We ran AM05 on rhombohedral Ti<sub>4</sub>C<sub>3</sub>N (space group No. 166) ((0001) plane strained biaxially by +1.5%, remaining dimensions unchanged) and found that its N(E) within ~0.2 eV of E<sub>F</sub> is 0.202 states/eV per atom, its E(ε) − E(0) is 8.825 meV/atom and its mean in-plane stress (negative in compression) is 9.608 GPa.
In experiments on ZnS (zincblende, F-43m), the band gap is 3.85 eV (19 K, measured value quoted from literature). We ran HSE06@PBE on 10H-ZnS (space group P63mc) (started as P63mc (form 1)) and found that its computed bandgap is 3.34 eV.
When monoclinic ZnSnO<sub>2</sub> (space group No. 8) (at 12 GPa) is calculated with DFT-r2SCAN (remark: doubtful: this method may have relaxed the cell to another structure than the given one), the atomic volume is 13.2 Å³/atom.
Measurements on AlN (F-43m) find a highest zone-centre phonon of 646 cm⁻¹ (film, infrared spectroscopic ellipsometry). When cubic AlN (space group No. 225) is calculated with SevenNet-l3i5 (machine-learned potential) (remark: without LO-TO splitting), the highest phonon wavenumber at q = 0 (without LO–TO splitting) is 383 1/cm.
We ran DFT-PBE on hexagonal GaLi<sub>2</sub> (space group No. 189) and found that its electronic density of states at the Fermi level N(E<sub>F</sub>) is 0.279 states/eV per atom.
We ran PET-OMAD-S (machine-learned potential) on TiNbN2 (space group P-6m2) and found that its lowest Γ-point phonon frequency excluding acoustic modes (imaginary reported as negative) is 209.4 1/cm.
When In3AlNSb3 (space group Pmm2) is calculated with PET-OMAD-S (machine-learned potential), the formation energy from the elements is 0.12 eV atom⁻¹.
We ran DFT-PBEsol on trigonal Ni<sub>2</sub>Pt<sub>2</sub>CoSi<sub>4</sub> (space group No. 156) (-1% uniaxial deformation along [0001]) and found that its N(E) within ~0.2 eV of E<sub>F</sub> is 0.481 states/eV per atom, its E(ε) − E(0) is 0.851 meV/atom and its σ (uniaxial, tension positive) is -1.818 GPa.
Experiment gives WSi2 (hexagonal, P6222) a band gap of 0.4 eV (film, resistivity vs temperature). When cubic WSi<sub>2</sub> (space group No. 225) is calculated with rSCAN, the computed bandgap is 0.00 eV.
We ran MACE-MPA-0+D3(BJ) (machine-learned potential) on 3R-MoSSe (space group R3m) (-1% uniaxial strain along [11-20]) and found that its atomic volume is 18.5 Å³/atom.
When trigonal HfSi<sub>4</sub>C<sub>5</sub> (space group No. 156) is calculated with GFN1-xTB (tight binding) (remark: doubtful), the electron effective mass is 7.31 m_0.
When trigonal Sn<sub>6</sub>C<sub>5</sub>Ge (space group No. 156) (at 4 GPa) is calculated with PET-OMat-S (machine-learned potential), the atomic volume is 17.5 Å³/atom.
When Mg3FeSi2O8 (space group Pmc21) (+2.25% uniaxial strain along [010], other dimensions held) is calculated with DFT-r2SCAN (remark: doubtful), the E(ε) − E(0) is 4.701 meV/atom.
When trigonal Sn<sub>2</sub>GeS<sub>3</sub> (space group No. 164) is calculated with AM05, the atomic volume is 22.6 Å³/atom.
We ran PBE+D3(BJ) on hexagonal LuPO<sub>4</sub> (space group No. 181) (remark: doubtful: it includes the strain energy of another functional's geometry) and found that its structural energy difference relative to the P6222 form is -0.02 meV/atom.
As measured, unstrained CaF2 (Fm-3m) has a volume of 13.58 Å³/atom (diffraction). When fluorite CaF<sub>2</sub> (biaxially strained by -1% in the (001) plane) is calculated with SevenNet-0+D3(BJ) (machine-learned potential), the atomic volume is 13.5 Å³/atom.
When trigonal Ga<sub>4</sub>Se<sub>3</sub>S (space group No. 156) is calculated with PET-OMat-S+D3(BJ) (machine-learned potential), the lowest Γ-point phonon frequency excluding acoustic modes (imaginary reported as negative) is 19.52 1/cm.
We ran DFT-PBE on rhombohedral Al<sub>4</sub>In<sub>4</sub>P<sub>4</sub>Sb<sub>3</sub>As (space group No. 160) and found that its unit-cell edge length a is 8.536 Å, its length of lattice vector c is 20.79 Å, its D<sub>calc</sub> is 4.295 g/cm^3, its mean nearest-neighbour distance is 2.492 Å, its minimum first-shell coordination distance d<sub>min</sub> of Sb is 2.638 Å and its maximum first-shell Sb–neighbour separation r<sub>max</sub> is 2.826 Å.
When AlNbO4 (space group P-4m2) is calculated with revPBE, the atomic volume is 10.4 Å³/atom.
When PdMg4 (space group Ccce) is calculated with DFT-r2SCAN, the atomic volume is 21.8 Å³/atom.
We ran DFT-PBE on hexagonal NbSiC<sub>2</sub> (space group No. 186) (at 16 GPa) and found that its atomic volume is 11.6 Å³/atom.
Experiment gives unstrained ScN (Fm-3m) a volume of 11.39 Å³/atom (diffraction). We ran DFT-PBE on rock salt ScN (space group No. 225) (biaxially strained by +1.5% in the (001) plane) and found that its atomic volume is 11.7 Å³/atom.
We ran DFT-PBEsol on tetragonal NbTaS<sub>8</sub> (space group No. 89) and found that its N(E) within ~0.2 eV of E<sub>F</sub> is 0.237 states/eV per atom, its G<sub>VRH</sub> is 54.05 GPa, its Hill Young's modulus E<sub>H</sub> is 130.3 GPa, its c<sub>11</sub> is 169.5 GPa, its c<sub>12</sub> is 35.14 GPa and its c<sub>13</sub> is 18.41 GPa.
When monoclinic Ge<sub>8</sub>SSe<sub>7</sub> (space group No. 6) is calculated with rev-vdW-DF2, the unit-cell edge length a is 8.745 Å, the b-axis lattice constant is 3.866 Å, the length of lattice vector c is 10.95 Å, the D<sub>calc</sub> is 5.228 g/cm^3, the mean nearest-neighbour distance is 2.566 Å and the conventional unit-cell parameter β is 90.17 degrees.